First-principles data

formula	space group	system	functional	remark	result	measured
hexagonal AlCu3LiO6Sb	P6322	-	HSE06	-	calculated minimum direct energy gap 2.46 eV; calculated energy gap including spin-orbit interaction 2.42 eV	-
trigonal CuN3Ti4Zn	P3m1	-	OFR2	-	average volume per atom 11.2 Å^3/atom	-
Li2Mg2Hg3Al2S9	P1	-	r2SCAN+rVV10	-	magnetic moment per atom 0.00 μB/atom	-
monoclinic AgAu11In4Pd20Ti4(001) slab	P2	-	r²SCAN	-	E_ads(O) from r2SCAN -0.54 eV; r2SCAN-calculated adsorption energy E_ads for OOH 2.32 eV; r2SCAN adsorption energy of O relative to that of OOH -2.86 eV	-
orthorhombic FeGeMn	Pnma	-	r²SCAN	-	theoretical density 7.62 g/cm³; decomposition energy ΔEd (compound minus competing phases) -11 meV per atom; cohesive energy per atom 4.08 eV per atom; D(EF) 0.31 per eV per atom	-
triclinic As2Se7Sr10	P-1	neutral Se vacancy	r²SCAN	-	change in net magnetic moment per vacancy 0.00 μB	-
monoclinic Cd7CuHg8O16	C2/m	-	HSE06	the magnetic order is undecided	maximum local magnetic moment 0.77 μB; net magnetization 0.00 T	-
Ba4Cu5Ag	C2/m	(100) surface	r²SCAN	-	specific surface energy 0.18 J/m2	-
monoclinic Al14P8Te9	P21	-	r²SCAN	-	formation energy per atom -0.61 eV per atom	-
trigonal AlB6Ba6BiO18	P-3m1	-	r2SCAN+rVV10	-	shear elastic modulus 39 GPa; E-modulus 104 GPa	-
thenardite-type Cd2O4Si	-	-	r²SCAN	-	ion-clamped dielectric constant (r²SCAN) 3.67	-
trigonal Ag4As6La3Zn2	P31m	neutral La vacancy	r²SCAN	-	change in net magnetic moment per vacancy 0.00 μB	-
NaTa2N3	P63/mmc	-	r²SCAN	-	calculated VBM–CBM gap 0.00 eV	-
cubic Ir7Ti(110) slab	Fm-3m	-	r²SCAN	-	vacuum work function 4.81 eV	-
EuSc22HfTe12S24	Pmm2	-	HSE06	-	calculated VBM–CBM gap 1.04 eV	-
cubic Al4Mn7Ni5	P-43m	-	r²SCAN	-	formation energy per atom -0.35 eV per atom	-
CrVO4-type InO4P	-	-	r²SCAN	-	average volume per atom 12.2 Å^3/atom	volume = 11.75 Å³/atom (diffraction)
monoclinic Ca2I6NaRb	C2/m	-	r2SCAN+rVV10	-	shear elastic modulus 6 GPa; E-modulus 16 GPa	-
tetragonal Gd5Sb3Sr2Te4	I4/mmm	-	r²SCAN	-	magnetic moment per atom 0.00 μB/atom	-
Ba4AsTe2Br	Cmmm	-	HSE06	-	calculated VBM–CBM gap 1.76 eV	-
monoclinic LuO4Pu	C2/m	-	HSE06	-	calculated VBM–CBM gap 1.68 eV	-
Sc4GeSe2	Cmcm	-	r²SCAN	-	shear elastic modulus 40 GPa; E-modulus 103 GPa	-
orthorhombic C4TaZr3	Cmmm	-	r²SCAN	-	average volume per atom 12.5 Å^3/atom	-
tetragonal AlGaIn2P4	P-42c	-	r²SCAN	-	calculated minimum direct energy gap 1.86 eV	-